Q: What does revPBE give for rock-salt SmTe (space group Fm-3m) (4f electrons in the valence)?
A: The elastic modulus C33 is 84.3 GPa, the elastic modulus C44 is 14.9 GPa and the elastic modulus C66 is 14.9 GPa.

Task: estimate the r2SCAN0 result for ZnSO4·7H2O (space group #19).
Answer: elastic modulus C33 36.4 GPa, elastic modulus C44 11.9 GPa and elastic modulus C66 19.5 GPa

Task: estimate the r2SCANh result for rock-salt BaSe (space group Fm-3m).
Answer: elastic modulus C33 88.9 GPa, elastic modulus C44 16.7 GPa and elastic modulus C66 16.7 GPa

Q: What does B3LYP give for chalcopyrite AgGaS2 (space group I-42d)?
A: The elastic modulus C33 is 72.8 GPa, the elastic modulus C44 is 30.7 GPa and the elastic modulus C66 is 32.3 GPa.
Measurements on it find a C33 of 75.8 GPa (chalcopyrite, Brillouin scattering), a C44 of 24.9 GPa (average of published measurements) and a C66 of 30.8 GPa (chalcopyrite, Brillouin scattering).

Task: estimate the r²SCAN result for Pb (space group Fm-3m).
Answer: elastic modulus C33 51.5 GPa, elastic modulus C44 17.2 GPa and elastic modulus C66 17.2 GPa
When Pb (Fm-3m) is measured, the C44 is 14.4 GPa (single crystal, 293 K, adiabatic, vibrating rod resonance).

Task: estimate the vdW-DF2 result for C16 Zr2Ni (space group I4/mcm).
Answer: elastic modulus C33 138 GPa, elastic modulus C44 18.6 GPa and elastic modulus C66 5.5 GPa
Measurements on it find a C33 of 147 GPa (CuAl2 (C16) type), a C44 of 23.99 GPa (single crystal, 293 K) and a C66 of 9.66 GPa (single crystal, 293 K).

Task: estimate the MS2 result for DyVO4 (dysprosium vanadium oxide) (space group #141).
Answer: elastic modulus C33 317 GPa, elastic modulus C44 46.2 GPa and elastic modulus C66 18.5 GPa
In experiments on DyVO4 (I41/amd), the C66 is 15 GPa (tetragonal I4_1/amd, 298 K, Brillouin scattering).

Task: estimate the LDA result for Cr2AlC MAX phase.
Answer: elastic modulus C33 401 GPa, elastic modulus C44 155 GPa and elastic modulus C66 159 GPa

Task: estimate the SCAN result for Ca4Al6WO16 (space group I-43m).
Answer: elastic modulus C33 119 GPa, elastic modulus C44 58.6 GPa and elastic modulus C66 58.6 GPa

Task: estimate the r2SCAN+D3 result for rutile FeF2 (space group #136) (remark: D3 may have made this false).
Answer: elastic modulus C33 188 GPa, elastic modulus C44 36.3 GPa and elastic modulus C66 83.7 GPa
Experiment gives it a C33 of 184 GPa (1.5 K).

Q: What does PBE give for rock-salt PbTe?
A: The elastic modulus C33 is 104 GPa, the elastic modulus C44 is 14.2 GPa and the elastic modulus C66 is 14.2 GPa.
In experiments on it, the C44 is 13.43 GPa (single crystal, 303.2 K).

Task: estimate the optB86b-vdW result for half-Heusler TiCoSb (space group #216).
Answer: elastic modulus C33 272 GPa, elastic modulus C44 69.5 GPa and elastic modulus C66 69.5 GPa

Q: What does vdW-DF3-opt2 give for rock-salt LiCl (space group #225)?
A: The elastic modulus C33 is 64.4 GPa, the elastic modulus C44 is 26.8 GPa and the elastic modulus C66 is 26.8 GPa.
In experiments on it, the C44 is 24.6 GPa (single crystal, 300 K).

Q: What does r2SCAN+D4 give for orthoferrosilite (FeSiO3)?
A: The elastic modulus C33 is 136 GPa, the elastic modulus C44 is 56.6 GPa and the elastic modulus C66 is 59.5 GPa.

Q: What does HSE06 give for B32 LiIn?
A: The elastic modulus C33 is 49.9 GPa, the elastic modulus C44 is 38.0 GPa and the elastic modulus C66 is 38.0 GPa.
When it is measured, the C44 is 26.36 GPa (single crystal, 293 K, ultrasonic).

Q: What does PBE0 give for LaNiO2 (lanthanum nickel oxide) (space group #123)?
A: The elastic modulus C33 is 272 GPa, the elastic modulus C44 is 37.7 GPa and the elastic modulus C66 is 91.8 GPa.